| Formula | Symmetry | Case | Method | Remark | Result | experiment |
|---|---|---|---|---|---|---|
| 1T-PtS2 | P-3m1 | -3.6% biaxial strain in the (0001) plane, other dimensions held | GFN1-xTB (tight binding) | without LO-TO splitting | highest Γ-point phonon frequency 306 cm-1 | PtS2 (P-3m1): highest zone-centre phonon 343 cm⁻¹ (film, Raman) |
| Zr4CP4 | I4/mmm | +1.5% biaxial strain in the (001) plane | SevenNet-0 (machine-learned potential) | without LO-TO splitting | highest Γ-point phonon frequency 362 cm-1 | - |
| K2 Ni4 O7 Zn2 | #136 | - | PBE+U | - | lattice parameter a 9.463 angstrom; lattice parameter c 4.175 angstrom | - |
| NaNbSe2 | P63/mmc | +2.4% biaxial strain in the (0001) plane, other dimensions held | PBE | - | harmonic average of the effective mass of holes over crystal directions 0.733 mₑ | - |